Computed values

Compound; Symmetry; System; Method; Remark; Result; experimental value
TiNi6Al; P4/mmm, No. 123; neutral titanium on the aluminum site (TiAl), 32-atom cell, from the pure elements; PET-OMat-S (machine-learned potential); -; defect formation enthalpy ΔH_f -0.07 eV; -
MgZnO2; R-3m; (11-20) surface, 9.0 Å film; HSE06@PBE; -; calculated lowest direct band-gap energy E_dir 2.881 eV; MgZnO2 (alloy, P63mc): band gap 4.5 eV (film)
HfTaNbC3 (0 1 0); Imm2, No. 44; 6.7 Å film; GGA-PBEsol; -; "average nearest-neighbor distance 2.177 angstrom; slab thickness between the outermost nuclei 4.598 angstrom; shortest interatomic distance d_min 2.079 angstrom"; -
RhCo; P63/mmc, No. 194; -; MACE-MPA-0 (machine-learned potential); -; second-order elastic constant C44 106.3 GPa; -
tetragonal bismuth chloride oxide; P4/nmm, No. 129; two-dimensional crystal, 1 layer; HSE06@PBE; -; IP 8.17 eV; -
InGaTe2; R-3m, No. 166; -; RPBE; -; "DOS near E_F (about ±0.2 eV) 0.476 states/eV per atom; ⟨v_F⟩ 7.509 10⁵ m/s"; -
MgZn3O4 (0 1 0); Amm2, No. 38; 11.7 Å film; rigid-ion Morse (force field); -; E_surf 2.84 J m⁻²; -
Tl6Al4Ga2S3Se9; Cm, No. 8; -; HSE06@PBE; -; calculated VBM–CBM gap 1.08 eV; -
wurtzite zinc sulphide; P63mc, No. 186; -; GGA-PBE; -; calculated lowest direct band-gap energy E_dir 2.284 eV; band gap 3.91 eV (2H, 2 K, gap at Gamma)
Hf3CN2; P2/m, No. 10; -; GGA-PBE; -; DOS near E_F (about ±0.4 eV) 0.249 states/eV per atom; -
MgCdSTe; R3m; (11-20) surface, 8.6 Å film; HSE; -; calculated lowest direct band-gap energy E_dir 2.774 eV; -
GaAl3P3As; Pmm2, No. 25; neutral aluminum on the phosphorus site (AlP) (site 3 of 3), 32-atom cell; TASK; doubtful: the moment doesn't fit the electron count, so bands are partly filled on this k-mesh; "M_tot per cell 1.333 Bohr magnetons; largest on-site spin moment 0.165 Bohr magnetons"; -
In2GaAl2AsSb4; C2; -; r²SCAN; -; "hole eff. mass (directional harmonic avg.) 0.113 m0; E_mix (ref. Ga3Al2AsSb4 and In3Al2AsSb4, both Imm2) 4.713 meV per atom"; -
orthorhombic NiGe; Pnma; (010) surface, 8.6 Å film; PET-OMat-S (machine-learned potential); -; E_surf 1.37 J m⁻²; -
LiOH; P4/nmm; sheet, 2 layers; DFT-LDA; -; calculated lowest direct band-gap energy E_dir 3.852 eV; -
alpha-cristobalite SiO2; P41212; (001) surface, 8.6 Å film; DFT-LDA; -; "average nearest-neighbor distance 1.586 angstrom; slab thickness between the outermost nuclei 7.390 angstrom; shortest interatomic distance d_min 1.520 angstrom"; -
HfMn3Fe3Si4Ge2; P1, No. 1; -; GGA-PBEsol; not the ground state; average distance from Si to its 6 nearest neighbors 2.432 angstrom; -
Sn2SiGeO8; P1, No. 1; -; HSE06@PBE; -; calculated VBM–CBM gap 4.29 eV; -
Al8P4Sb3As; R3m, No. 160; -; GGA-PBEsol; -; "calculated largest spacing between adjacent energy levels near the Fermi level 0.488 eV; calculated HOMO-LUMO gap 0.488 eV"; -
Si3C2; R-3m, No. 166; neutral carbon on the silicon site (CSi) (next to 1 C), 40-atom cell; GFN1-xTB (tight binding); -; DOS near E_F (about ±0.4 eV) 0.119 states/eV per atom; -
W3MoSe4Te4; Pm; -; HSE; -; calculated HOMO-LUMO gap 0.073 eV; -
Mg3Zn2CdO6; Pm, No. 6; -; PBE0; doubtful: it includes the strain energy of another functional's geometry; E_mix (ref. MgZnO2 and MgCdO2, both Pm) 7.22 meV per atom; -
2H-GaCuO2 (10-10); -; 13.1 Å film; GGA-PBE; -; E_vac − E_CBM 4.52 eV; -
rock salt strontium sulphide (0 0 1); Fm-3m, No. 225; 9.0 Å film; GGA-PBEsol; -; E_surf 0.44 J m⁻²; -
Co2NiSi6 (1 0 0); I4/mmm, No. 139; 5.6 Å film; GGA-PBEsol; doubtful: the cells may differ in a second way, such as a distortion that only some of them made, so their differences needn't come from the stated change; E_surf 1.88 J m⁻²; -
B2 nickel monoaluminide (1 1 0); -; 14.3 Å film; DFT-LDA; -; calculated VBM–CBM gap 0.00 eV; bulk NiAl (CsCl structure, Pm-3m): band gap 0 eV (metallic, no gap)
Mg5ZnO6; P31m, No. 157; neutral oxygen vacancy (VO) (site 2 of 3), 36-atom cell; PBE0@PBE; -; "calculated largest spacing between adjacent energy levels near the Fermi level 3.380 eV; calculated HOMO-LUMO gap 3.380 eV"; -
In10AlGaN12; I-42m, No. 121; -; GFN1-xTB (tight binding); -; "VRH shear modulus G 32.57 GPa; Young's modulus (Voigt–Reuss–Hill average) 86.01 GPa; frequency of the highest optical mode at Γ in the computed cell 461.8 cm-1; E_mix (ref. In5AlN6 and In5GaN6, both P-4m2) -2.181 meV per atom; VRH Poisson's ratio 0.320; theoretical Vickers hardness (H_v, empirical model) 4.918 GPa"; -
rubidium trisulfide (1 0 0); Cmc21, No. 36; 14.7 Å film; GGA-PBE; -; calculated VBM–CBM gap 1.40 eV; -
tetragonal SrTiO3; I4/mcm; (100) surface, 11.0 Å film; GGA-PBEsol; -; E_vac − E_CBM 3.77 eV; SrTiO3 (perovskite, Pm-3m): electron affinity 4.1 eV
Mg2HgZnO4; Pmmm, No. 47; magnesium-site antimony (SbMg) (site 1 of 2), under +1% of biaxial strain in the (100) plane, 25% Sb; r²SCAN; -; DOS near E_F (about ±0.4 eV) 0.106 states/eV per atom; -
CoNi2Si6; I4/mmm; (100) surface, 5.7 Å film; GGA-PBE; -; "average nearest-neighbor distance 2.321 angstrom; slab thickness between the outermost nuclei 3.958 angstrom; shortest interatomic distance d_min 2.283 angstrom"; -